HfAuAl (P63/mmc), neutral Al vacancy, 36-atom cell by BEEF-vdW => N(E) within ~0.4 eV of E_F 0.620 states/eV per atom
monoclinic CaAl₂O₄ (P2₁/m) by HISS => computed widest band gap in the vicinity of the Fermi level 7.841 eV, computed HOMO-LUMO energy gap ΔE_HL 7.841 eV
monoclinic YNbO₄ (P2/c), (010) surface, 5.4 Å slab by BLYP => computed minimum direct energy gap 3.972 eV [experimental value: bulk YNbO4 (monoclinic fergusonite, C2/c): band gap 4.56 eV (powder, 300 K, diffuse reflectance)]
tetragonal CaAgZnSi₂ (I4̄m2), Cd_Ag defect, substituted fraction x = 1/5 by PBEsol => energy of substitution 0.53 eV
V3Cr3Ge2 (R32), (10-10) surface, 5.6 Å film by r2SCAN (remark: doubtful) => N(E) within ~0.2 eV of E_F 0.660 states/eV per atom, spin polarisation in the vicinity of the Fermi level -11.15 %, largest single-site spin moment (m_max) 3.368 μB
monoclinic Ga₄AlAs₃Sb₂ (Cm), V_As× defect (next to 1 Al and 3 Ga), 30-atom cell, chemical potentials of the pure elements by OFR2 (remark: doubtful: it includes the strain energy of another functional's geometry) => defect formation energy 3.55 eV
hexagonal SrPdSb (P6₃/mmc) by PBEsol => compression modulus 61 GPa
monoclinic Bi₃SbTe₆ (P2₁/m), (010) surface, 8.6 Å slab by HISS (remark: doubtful: it includes the strain energy of another functional's geometry) => surface energy per unit area 0.18 J/m2
triclinic KSb₂Se₄ (P1̄), Se_Sb× defect (5-fold site), 28-site supercell by HSE06 (remark: doubtful) => computed widest band gap in the vicinity of the Fermi level 0.664 eV
hexagonal Sc₂Ni₃Si (P6₃/mmc), (101̄0) surface, 12.8 Å slab by HSE12 => E_vac − E_F 3.61 eV
cubic TiVRhGa (F4̄3m), Ag_Rh defect, substituted fraction x = 1/8 by PBEsol => energy of substitution 2.69 eV
monoclinic InTe (C2/m), Te_In× defect (site 3 of 3), 36-atom host supercell, In-rich regime by rVV10 (remark: doubtful) => defect formation energy 1.98 eV
rock-salt ScS, B_S defect, doped with 3.7% boron by HSE12s => N(E) within ~0.4 eV of E_F 0.392 states/eV per atom
rhombohedral TaNb₂C₂ (R3̄m) by HSE06 => computed bandgap energy 0.00 eV
In2Ga2AsSb3 (Pm) by PBEsol0 => computed HOMO-LUMO energy gap ΔE_HL 0.057 eV
CaPtAl, (100) thin film, roughly 7 Å in thickness, outermost Al sites occupied by Si by LDA => N(E) within ~0.2 eV of E_F 0.395 states/eV per atom
Tl2ReBr6 (C2/m), Te substituting for Br (site 1 of 2), 1 in 24 by PET-OMat-S (machine-learned potential) (remark: not the ground state; doubtful: it includes the strain energy of another functional's geometry) => energy of substitution 1.63 eV
LaY5C3Se3 (Cm) by r2SCAN => compression modulus 98 GPa
Sc3PdAl3Si2 (P-62m) by PET-OMAD-S (machine-learned potential) => isotropic shear modulus μ (Hill approximation) 63.53 GPa, Young's modulus (Voigt–Reuss–Hill average) 158.4 GPa, elastic stiffness constant C11 175.9 GPa, elastic stiffness constant C12 67.13 GPa, elastic stiffness constant C13 69.34 GPa, elastic stiffness constant C33 175.6 GPa
monoclinic Ni₂CuAl₃ (P2₁/m), Al_Ni× defect (site 1 of 2), 24-site supercell by AM05 => N(E) within ~0.4 eV of E_F 0.252 states/eV per atom
tetragonal NiAl₂O₄ (I4₁/amd), Sc_Al defect, substituted fraction x = 1/8 by PBEsol => N(E) within ~0.4 eV of E_F 0.390 states/eV per atom, spin polarisation in the vicinity of the Fermi level -99.86 %, cell spin magnetic moment 8 μB, largest single-site spin moment (m_max) 1.544 μB
rhombohedral SrNiGe₂ (R3̄m) by BEEF-vdW => computed bandgap energy 0.00 eV
trigonal In₂AlAs₃ (P3̄m1) by HSE06 (remark: doubtful) => N(E) within ~0.4 eV of E_F 0.383 states/eV per atom
hexagonal FePd₃ (P6₃/mmc), Ru_Fe defect, substituted fraction x = 1/6 by PBEsol => energy of substitution 1.15 eV